Computed values

According to hybrid DFT (HSE06), cubic Li3Cu3Nb2S8 (space group I213) has a calculated energy gap of 2.99 eV.
At the strained cells' stresses (r²SCAN) level, cubic ZnAs2N4 (space group Fd-3m) (temperature: 300, bands: hse06, carriers: electrons, doping: 19) shows a longitudinal elastic modulus (AMSET input) of 404 GPa.
At the r²SCAN+rVV10 level, tetragonal KAgMgTe2 (space group I-4m2) shows an E_f of -0.88 eV per atom.
At the DFT (r2SCAN) level, LaTbC4 (space group C2/m) shows a density of 6.17 g/cm^3, an energy above the convex hull of competing phases of 31 meV atom⁻¹ and a density of states at the Fermi level of 0.29 per eV per atom.
According to phonons alone in r²SCAN, at 300 K, rhombohedral Li2SrAl4 (space group R-3m) has a r2SCAN electron mean free path at 300 K of 6.1 nm.
According to DFT (PBEsol), orthorhombic Nb2Cd (space group Fmmm) has a ρ_el-ph (T = 300 K, lowest-resistivity direction) of 17.29 μΩ·cm, a resistivity anisotropy ρ_max/ρ_min of 1.48, a Ziman resistivity ρ_e-ph at T = 77 K of 3.28 μΩ·cm, a phonon-limited temperature coefficient of resistivity α (300 K) of 0.36 % per K, a Drude relaxation time at 300 K of 6.9 fs and a DFT-PBEsol intraband plasma frequency of 5.78 eV.
At the r²SCAN with independent particles and HSE06's gap, at long wavelengths level, tetragonal KNaAgPS4 (space group I-4) (gap: HSE06, wavelength: 1064, thickness: 500) shows a n(0) (IPA) of 2.10 and an independent-particle birefringence Δn in the long-wavelength limit of 0.081.
At the DFT (PBEsol) level, CaCoSi (space group P4/nmm) shows a λ × mean-squared phonon energy of 212 meV² and an ω_ln of 16.8 meV.
At the r²SCAN+rVV10 level, CaSc3Zn8 (space group Pmmm) shows a net magnetic moment μ of 0.00 μB per atom.
At the a learned potential, at 300 K with vibrations, on a structure that the potential relaxed and DFT didn't level, Zr5Os3H (space group P63/mcm) shows a volume at 300 K from a machine-learned potential including vibrational effects of 17.09 Å³ per atom.
At the DFT (r2SCAN) level, TaBe2 (space group Fd-3m) shows a V/N of 11.5 Å³ per atom.
According to hybrid DFT (HSE06), orthorhombic RbFeSe2 (space group Immm) has a calculated energy gap of 1.92 eV.
At the hybrid DFT (HSE06) level, LaBi3S6 (space group P21/c) shows a calculated energy gap of 2.10 eV.
At the hybrid DFT (HSE06) level, Ba3Mn2Cd4Sb6 (space group I4/mmm) shows a calculated energy gap of 0.49 eV.
According to hybrid DFT (HSE06), LiF (space group Fm-3m) has a calculated energy gap of 11.67 eV. In experiments on LiF (Fm-3m), the band gap is 14.0 eV (approximate value).
According to DFT (r2SCAN), LiBi (space group P4/mmm) has an intraband plasma energy at the r2SCAN level of 8.69 eV, an electrical resistivity of a square nanowire 8 nm wide at 300 K (r2SCAN) of 14.3 μΩ·cm, a Ziman resistivity ρ_e-ph at T = 77 K of 2.76 μΩ·cm, a r2SCAN relative temperature coefficient of the electron-phonon resistivity, d(ln ρ)/dT, at 300 K of 0.34 % per K, a Drude momentum relaxation time at T = 300 K calculated with r²SCAN of 5.2 fs and a resistivity anisotropy ρ_max/ρ_min (r2SCAN) of 2.64.
At the DFT (r2SCAN) level, RbZnAlP2 (space group Cccm) shows a proportion of heat-carrying phonon scattering due to four-phonon interactions in an r2SCAN BTE calculation at 300 K of 15 %.
According to PBEsol, for the best-conducting or the mean polarisation, tetragonal CaNi2Zn2 (space group I4/mmm) (wavelength: 633, thickness: 10) (remark: above a zero of ε1 at 5.71 eV that is too damped to count) has an energy of the first plasmon for the polarisation of highest conductivity or averaged over polarisations of 11.40 eV.
At the r²SCAN+rVV10 level, rhombohedral BaMg2NiH8 (space group R-3m) shows a calculated energy gap of 0.47 eV.
According to DFT (r2SCAN), tetragonal Lu5YNiCu3 (space group P4mm) has a min. optical phonon freq. of 35 cm-1, a frequency of the highest optical mode at q = 0 neglecting LO–TO splitting of 140 cm-1 and an Y vibrational wavenumber (in phase with its own images) of 85 cm-1.
At the DFT (r2SCAN) level, rhombohedral RaPoO3 (space group R3c) shows an effective mass of electrons of 0.67 m₀.
According to DFT (r2SCAN), orthorhombic Na2SiS3 (space group Cmc21) has an ion-clamped dielectric constant of 3.52, a frequency of the lowest-lying optic mode at the zone centre of 73 cm-1, a highest phonon frequency at Γ with the non-analytical term correction of 619 cm-1 and an average polar-mode frequency ⟨ω⟩ of 187 cm-1.
According to r²SCAN, of the electrons alone, at long wavelengths, NaRaF3 (space group Pm-3m) has a birefringence of 0.000 and an index of refraction of 1.558.
According to DFT (r2SCAN), tetragonal BaSO4 (barium sulphate) (space group I41/amd) has a net magnetic moment μ of 0.00 μB per atom.
According to DFT (r2SCAN), NaInBr2 (space group R-3m) has an electronic contribution to the dielectric constant from r2SCAN of 4.04.
At the DFT (r2SCAN) level, trigonal PbGeTeO6 (space group P312) shows a density of 6.77 g/cm^3, an energy above the convex hull of competing phases of -36 meV atom⁻¹ and an atomisation energy per atom of 4.33 eV per atom.
According to PBEsol, for the best-conducting or the mean polarisation, cubic IrGaSi (space group F-43m) (wavelength: 532, thickness: 10) has an energy of the first plasmon for the polarisation of highest conductivity or averaged over polarisations of 19.86 eV.
According to hybrid DFT (HSE06), hexagonal SrO (strontium monoxide) (space group P63/mmc) has a calculated energy gap of 4.55 eV. In the lab, SrO (rocksalt, Fm-3m) shows a band gap of 6.1 eV (powder, O K-edge XES and XAS).
At the DFT (r2SCAN) level, orthorhombic RbVO2F2 (space group Amm2) shows an E_f of -2.84 eV per atom.
According to r²SCAN+rVV10, orthorhombic Li4CdP2 (space group Pmm2) has a density of 3.07 g/cm^3, an energy above the convex hull of competing phases of 34 meV atom⁻¹ and an atomisation energy per atom of 2.79 eV per atom.
At the DFT (PBEsol) level, orthorhombic ScIrH3 (space group Cmcm) shows an E_f of -0.65 eV per atom.
At the DFT (r2SCAN) level, InSbSe2 (space group R-3m) shows a density of 5.98 g/cm^3, an atomisation energy per atom of 2.81 eV per atom and a density of states at the Fermi level of 0.028 per eV per atom.